DFT results

Within GGA-PBEsol, Zn2SeS (P-4m2) is found to have a mean atomic volume of 20.7 Å³ per atom.

Within r2SCAN+rVV10, BiY₄S₂ (Cmcm) is found to have a mean atomic volume of 25.0 Å³ per atom.

Within r2SCAN meta-GGA, Mg2Rh3Si (P4132) is found to have a mean atomic volume of 15.2 Å³ per atom.

Hf₅Sb₉ (P4/n) was studied in r2SCAN meta-GGA, where its mean atomic volume equals 24.1 Å³ per atom.

In the lab, GeSe (Pnma) shows a volume of 22.57 Å³/atom (diffraction). Within optB86b-vdW, orthorhombic germanium selenide is found to have a mean atomic volume of 23.2 Å³ per atom.

When MgMo2O7 (P21/c) is measured, the volume is 15.68 Å³/atom (diffraction). MgMo2O7 (P21/c) was studied in SCAN, where its mean atomic volume equals 15.6 Å³ per atom.

Measurements on CeSiO4 (I41/amd) find a volume of 12.49 Å³/atom (diffraction). Within r2SCAN meta-GGA, CeSiO4 (I41/amd) is found to have a mean atomic volume of 12.7 Å³ per atom.

Within r2SCAN+rVV10, Na4PbO4 (P-1) is found to have a mean atomic volume of 15.2 Å³ per atom.

Al5As3S3 (Pmm2) was studied in r2SCAN+rVV10, where its mean atomic volume equals 22.6 Å³ per atom.

In the lab, CaTiO3 (Pnma) shows a volume of 11.17 Å³/atom (diffraction). Within HSE06 hybrid DFT, orthorhombic calcium titanate is found to have a mean atomic volume of 11.1 Å³ per atom.

Within r2SCAN meta-GGA, ordered YSe₀.₅S₀.₅ (R3m) is found to have a mean atomic volume of 22.7 Å³ per atom.

Within r2SCAN+rVV10, CuPt2Se4 (P2/m) is found to have a mean atomic volume of 20.4 Å³ per atom.

RhNb₂Zr₂ (I4/mmm) was studied in r2SCAN meta-GGA, where its mean atomic volume equals 18.7 Å³ per atom.

Within r2SCAN+U, Ba3Mo2O9 (R-3c) is found to have a mean atomic volume of 14.8 Å³ per atom.

Within r2SCAN+rVV10, ilmenite CdSnO3 (R-3) is found to have a mean atomic volume of 12.9 Å³ per atom.

HgZn3Te4 (Pmn21) was studied in r2SCAN meta-GGA, where its mean atomic volume equals 30.1 Å³ per atom.

Within r2SCAN meta-GGA, NiLa₁₆Si₁₁ (P-4) is found to have a mean atomic volume of 28.8 Å³ per atom.

Within r2SCAN meta-GGA, cubic Laves phase Al₂Sc is found to have a mean atomic volume of 18.0 Å³ per atom.

Experiment gives Co2P2O7 (C2/m) a volume of 11.36 Å³/atom (298 K, diffraction). Within r2SCAN+U, α-Co2P2O7 (P21/c) is found to have a mean atomic volume of 11.1 Å³ per atom.

Within r2SCAN meta-GGA, MgSc₂Th (Fm-3m) is found to have a mean atomic volume of 26.2 Å³ per atom.

FeBi₂₅O₃₉ (P1) was studied in r2SCAN+U, where its mean atomic volume equals 16.5 Å³ per atom.

Within r2SCAN meta-GGA, AlCu₅ (P-62m) is found to have a mean atomic volume of 11.8 Å³ per atom.

Within r2SCAN meta-GGA, SnAg₂Pd₅ (I4/mmm) is found to have a mean atomic volume of 16.0 Å³ per atom.

Within r2SCAN meta-GGA, Nb₁₅RuN₂₀ (Cm) is found to have a mean atomic volume of 11.2 Å³ per atom.